## rock-salt PbTe (Fm-3m), (110) surface, 13.6 Å film
DFT (PBE) results
ionization energy: 4.68 eV
experiment: PbTe (Fm-3m): ionisation energy = 5 eV (sum of gap and electron affinity)

## Mn2IrPt (C2/m)
revPBE results
remark: not the ground state
magnetic moment: 0.79 μB per atom

## ordered Al0.5Ga0.5N (P3m1)
DFT (PBEsol) results
remark: doubtful: the cell and its end members may not have kept one structure
energy of mixing from AlN and GaN in the P63mc structure: 7.910 meV/atom

## Co2PtPdSi2 (P-4m2), zinc on the palladium site, 1 out of 4
DFT (PBE) results
substitution energy: 0.63 eV

## NbMoB4 (P6/mmm), Hf substituting for Nb, 1 in 4
rev-vdW-DF2 results
remark: doubtful: it includes the strain energy of another functional's geometry
substitution energy: -0.91 eV

## Si2CGe (P3m1), (11-20) surface, 3.4 Å film
r2SCAN meta-GGA results
ionization energy: 4.73 eV

## ordered In0.75Ga0.25Bi (I-42m), (001) slab, 4.9 Å thin film
optB88-vdW results
remark: doubtful
density of states within about 0.2 eV of the Fermi level: 0.348 states/eV per atom

## marcasite FeTe2, (001) slab, 5.8 Å thin film
DFT (PBEsol) results
remark: doubtful
density of states within about 0.2 eV of the Fermi level: 0.777 states/eV per atom
spin polarisation near the Fermi level: -19.53 %
largest spin moment on one atom: 1.817 μB

## InAlO3 (P63/mmc), (10-10) slab, 5.6 Å thin film
DFT (PBEsol) results
surface energy: 0.94 J/m²

## As2Se3 (C2/m), sheet, 2 layers
PBE+D3(BJ) results
hole mass (harmonic mean over directions): 0.269 m_e

## scheelite SrWO4 (I41/a)
HSE06@PBE results
computed widest gap near the Fermi level: 6.348 eV
computed gap between filled and empty levels: 6.348 eV

## MnCr2S4 (I41/amd)
DFT (PBEsol) results
largest spin moment on one atom: 3.878 μB
experiment: MnCr2S4 (Fd-3m): ordered moment = 4.7 μB (powder, for Mn, 4.2 K, neutron diffraction)

## ordered Al0.25In0.75 (I4/mmm)
DFT (PBE) results
density of states within about 0.4 eV of the Fermi level: 0.441 states/eV per atom

## Ca4Cl5F3 (P-43m)
AM05 results
remark: doubtful: it includes the strain energy of another functional's geometry
energy of mixing from CaF2 and CaCl2 in the Fm-3m structure: 173.0 meV/atom

## In2Te3 (R-3m), sheet, 2 layers
DFT-LDA results
work function: 5.43 eV

## Y2Ni2SiTe (R3m), (11-20) slab, 8.6 Å thin film
DFT-LDA results
mean distance to the nearest neighbour: 2.459 Å
distance between the film's outermost nuclei: 6.765 Å
shortest distance between two atoms: 2.329 Å

## InGaAs2 (Pmn21), (100) surface, 12.4 Å film
r2SCAN meta-GGA results
surface energy: 0.51 J/m²

## CrNb2CN2 (Imm2), (010) surface, 4.3 Å film
SevenNet-0 (machine-learned potential) results
surface energy: 0.81 J/m²

## delafossite LaCuO2 (R-3m), neutral La vacancy, 32-atom cell
DFT (PBEsol) results
computed widest gap near the Fermi level: 2.412 eV
computed gap between filled and empty levels: 0.000 eV

## InAlB2Sb4 (Cm), (010) slab, 8.1 Å thin film
r2SCAN meta-GGA results
electron affinity: 4.35 eV

## TaTiSi2 (Cmmm), (100) slab, 8.9 Å thin film
DFT (PBE) results
mean distance to the nearest neighbour: 2.577 Å
distance between the film's outermost nuclei: 7.238 Å
shortest distance between two atoms: 2.535 Å

## Pb3Sn2S5 (C2/m)
r2SCAN meta-GGA results
volume: 25.8 Å³ per atom

## Rb3AuO2 (R-3c), neutral O vacancy, 24-atom cell, from the pure elements
DFT (PBE) results
remark: doubtful
formation energy: 3.21 eV

## CdHgI4 (P-4m2), neutral H interstitial, 24-atom cell
PBE+D3(BJ) results
largest shift of a host atom: 0.283 Å

## InAlS3 (R3c)
HSE06+D3(BJ) results
computed band gap: 2.40 eV

## GeSi2N4 (P21/m), neutral vacant germanium site, 28-atom simulation cell
DFT (PBE) results
net spin moment of the cell: 3.963 μB

## hexagonal close-packed Rh, (11-20) slab, 9.5 Å thin film
DFT (PBE) results
work function: 4.72 eV
experiment: Rh (Fm-3m): work function = 4.98 eV (thermionic emission)

## HfSiO4 (F-43m), (110) slab, 5.8 Å thin film
DFT (PBE) results
electron affinity: 4.41 eV

## WNbS3Te (P3m1), neutral Te vacancy, 24-atom cell, from the pure elements
r²SCAN+rVV10 results
formation energy: 0.85 eV

## CoB (Pnma), Fe substituting for Co, 1 in 16
DFT (PBEsol) results
substitution energy: 0.20 eV

## LiZnN (F-43m), (110) surface, 8.7 Å film
RPBE+D3 results
electron affinity: 3.17 eV

## 1T-HfS2, two-dimensional crystal, 2 monolayers
HSE06@PBE results
computed band gap: 2.05 eV
experiment: bulk HfS2 (P-3m1): band gap = 1.96 eV